formula; symmetry; case; lab value; theory; result
HfRh₂Cu; P4/mmm; -; -; optPBE-vdW; "density of states within about 0.2 eV of the Fermi level 0.891 states/eV per atom; mean Fermi velocity 2.894 10⁵ m/s; shear modulus (Hill average) 80.80 GPa; Young's modulus (Hill average) 211.9 GPa; elastic constant C11 265.5 GPa; elastic constant C12 125.8 GPa"
Ta₂Mo; P4/mmm; -; -; DFT (PBEsol); "density of states within about 0.2 eV of the Fermi level 0.908 states/eV per atom; Drude plasma energy (mean over directions) 7.062 eV; Drude plasma energy (in the basal plane) 7.713 eV; Drude plasma energy (along c) 5.535 eV; resistivity times mean free path, ρλ (mean over directions) 6.480 10⁻¹⁶ Ω m²; resistivity times mean free path, ρλ (in the basal plane) 5.377 10⁻¹⁶ Ω m²"
TaGe; I41md; on the lattice of TaP; -; HISS; "density of states within about 0.2 eV of the Fermi level 0.579 states/eV per atom; mean Fermi velocity 3.118 10⁵ m/s"
Fe3Ge; Pm-3m; +1.6% biaxial strain in the (001) plane; unstrained Fe3Ge (Pm-3m): ordered moment = 2.2 μB (for Fe, by magnetisation measurements); LAK; "density of states within about 0.2 eV of the Fermi level 0.350 states/eV per atom; mean Fermi velocity 5.985 10⁵ m/s; spin polarisation near the Fermi level -4.33 %; largest spin moment on one atom 2.827 μB"